DFT results

formula & space group & method & remark & result & observed \\
\hline
Na$_2$Ti$_2$As$_2$O & I4/mmm & AM05 & - & calculated band gap 0.00 eV & - \\
LaNiO2 & P4/mmm & vdW-DF3-opt2 & - & G$_{iso}$ 70.6 GPa; orientation-averaged Young's modulus 184 GPa; ν$_{iso}$ 0.305; elastic modulus C$_{11}$ 309 GPa; elastic modulus C$_{12}$ 129 GPa; elastic modulus C$_{13}$ 78.5 GPa & - \\
rock-salt YN & - & r2SCAN0 & - & volume per atom 14.6 Å³/atom & volume 14.50 Å³/atom (diffraction) \\
LaSbS$_2$Br$_2$ & P2$_1$/c & PBE & - & volume per atom 30.6 Å³/atom & volume 28.48 Å³/atom (diffraction) \\
NaCl-type BaS & - & MS2 & - & volume per atom 32.8 Å³/atom & volume 32.58 Å³/atom (diffraction) \\
cotunnite-type SnCl$_2$ & - & BLYP & it relaxed far from the starting structure & cell parameter a 8.268 angstrom; cell length b 4.352 angstrom; unit cell dimension c 17.791 angstrom & a = 7.793, b = 4.43, c = 9.207 Å (diffraction, on the paper's own axes) \\
TlHgCl$_3$ & Pnma & optB88-vdW & - & volume per atom 27.8 Å³/atom & - \\
melilite-type Ca$_2$MgSi$_2$O$_7$ & - & revPBE+D3 & - & E$_{form}$ -2.97 eV atom⁻¹ & formation enthalpy -3.3387 eV/atom (akermanite, 298 K, calorimetry) \\
rutile NiF$_2$ & P4$_2$/mnm & vdW-DF-cx & - & elastic modulus C$_{33}$ 209 GPa; elastic modulus C$_{44}$ 40.4 GPa; elastic modulus C$_{66}$ 96.0 GPa & C33 220.8 GPa (300 K, ultrasonic pulse superposition), C44 46.5 GPa (300 K, ultrasonic pulse superposition), C66 99.4 GPa (300 K, ultrasonic pulse superposition) \\
hexagonal perovskite Ba$_5$Nb$_4$O$_{15}$ & - & LAK & - & volume per atom 14.8 Å³/atom & volume 14.28 Å³/atom (298 K, diffraction) \\
YCo$_3$B$_2$ & P6/mmm & rev-vdW-DF2 & - & cell parameter a 4.968 angstrom; unit cell dimension c 3.017 angstrom & a = 5.032, c = 3.025 Å (X-ray diffraction) \\
K$_3$Ta$_2$AsSe$_{11}$ & Cc & BLYP & it relaxed far from the starting structure & E$_{form}$ -0.76 eV atom⁻¹ & - \\